[r2SCAN meta-GGA] monoclinic ordered RuGe0.5Si0.5(100) surface in P21, #4, 4.8 Å thick film: specific surface energy = 1.80 J m-2
[DFT (PBEsol)] orthorhombic CsNC in Amm2, #38: calculated direct band gap = 5.033 eV
[HSE06@PBE] hexagonal SiO2 in P6322, #182, neutral missing O atom (site 1 of 2), 36-atom host supercell: calculated widest gap in the density of states around EF = 6.733 eV, calculated occupied-unoccupied gap = 6.733 eV [expt.: undoped SiO2 (quartz, P3121): band gap 9.0 eV (approximate)]
[PET-OMAD-S+D3(BJ) (machine-learned potential)] beta-Ga2Se3(010) surface, 12.0 Å thick film: specific surface energy = 0.63 J m-2
[DFT (PBEsol)] costibite CoSbS in Pmn21: mean atomic volume = 16.5 Å³ per atom [expt.: volume 17.15 Å³/atom (diffraction)]
[DFT (PBE)] orthorhombic ordered Mg0.5Cd0.25Zn0.25O in Amm2, #38: softest optical mode frequency at q = 0 (negative if unstable) = 53.98 cm⁻¹, average high-frequency dielectric constant = 3.825, long-wavelength index of refraction (isotropic average) = 1.956
[DFT (PBE)] orthorhombic Ti2CrN3(010) surface in Immm, #71, 4.2 Å thick film: WF = 3.35 eV
[DFT (PBE)] epsilon-FeSi-type NiSi(001) surface, 8.9 Å thick film (remark: doubtful: it includes the strain energy of another functional's geometry): specific surface energy = 0.72 J m-2
[TPSS] ordered HfSe0.5S1.5, two-dimensional structure (remark: doubtful: it includes the strain energy of another functional's geometry): alloy formation energy referenced to the corresponding HfS2 and HfSe2 sheets = 0.436 meV/atom
[optB88-vdW] tetragonal TiMoN(110) surface in I41md, #109, 5.9 Å thick film: calculated electronic band gap = 0.00 eV
[PBE+D3(BJ)] orthorhombic ordered Cd0.25Zn0.75Se0.125S0.625Te0.25 in Cmm2, #35: energy relative to the composition-weighted average of CdZn3Se3Te and CdZn3S3Te in their Pmm2 forms = 1.920 meV/atom
[r²SCAN+SOC] tetragonal RuCuAl4(100) surface in P4/nmm, #129, 6.2 Å thick film (remark: doubtful: it includes the strain energy of another functional's geometry): specific surface energy = 1.46 J m-2